PBE gives Nb3WO8 (P2/m) (at 10 GPa) a density of states within about 0.4 eV of the Fermi level of 0.429 states/eV per atom.
PW91 gives AsLi<sub>2</sub>Na (Fm-3m) a lowest optical phonon at the zone centre (negative if imaginary) of 145.9 cm⁻¹.
PBE gives CuNb (R-3m) an energy of formation of 0.2 eV per atom.
PBE+U predicts that Nb<sub>2</sub>NiO<sub>8</sub>Sn (C2/m) ((001) biaxial strain, ε = +1%) (remark: doubtful) has a hole mass (harmonic mean over directions) of 1.496 m_e.
PBE+D3(BJ) predicts that AgGaSeTe (R3m) (remark: doubtful) has a lattice constant c of 25.45 Å and a mean distance from the Ag site to its 4 nearest neighbours of 2.729 Å.
r2SCAN predicts that iron(III) tantalate (FeTaO<sub>4</sub>) (P2<sub>1</sub>/c) (remark: not the ground state) has a volume of 11 Å³ per atom.
PBE gives Zr2Au (I4/mmm) a lowest optical phonon at the zone centre (negative if imaginary) of 86.81 cm⁻¹.
LDA gives LiNbO3 (C2/m) (+0.8% uniaxial strain along [010]) a theoretical smallest direct gap of 3.386 eV. Experiment gives unstrained LiNbO3 (R3c) a smallest direct gap of 4.12 eV (optical absorption).
rSCAN predicts that a sheet of SnI2 (remark: doubtful: it includes the strain energy of another functional's geometry) has an energy of formation of -0.7 eV per atom.
AM05 gives HfMoN<sub>2</sub> (P-6m2) (with the lattice vectors of HfZrN<sub>2</sub>) (remark: doubtful) a mean Fermi velocity of 3.209 10⁵ m/s.
PW91+SOC gives a two-dimensional structure of Se<sub>4</sub>SnZr a density of states within about 0.2 eV of the Fermi level of 0.199 states/eV per atom.
PBEsol predicts that Na2SiO3 (Cmc21) (-2.4% biaxial strain in the (010) plane) has an energy relative to the unstrained cell of 5.915 meV/atom and a mean in-plane stress, positive in tension of -2.930 GPa.
PBE gives FeNi<sub>3</sub> (C2/m) ((001) biaxial strain, ε = -0.5%) a longest distance from Fe to its first shell of neighbours of 2.512 Å and a strain normal to the (001) plane of 0.488 %.
r2SCAN predicts that Pt<sub>2</sub>Si<sub>3</sub>W (Pmc2<sub>1</sub>) has an energy of formation of -0.6 eV per atom.
SevenNet-l3i5 (machine-learned potential) gives Ba<sub>6</sub>BiNa<sub>2</sub>O<sub>12</sub>Sb (R-3) a lowest optical phonon at the zone centre (negative if imaginary) of 72.95 cm⁻¹.
PBE gives a two-dimensional structure of NbSeTe an energy of formation of -0.6 eV per atom.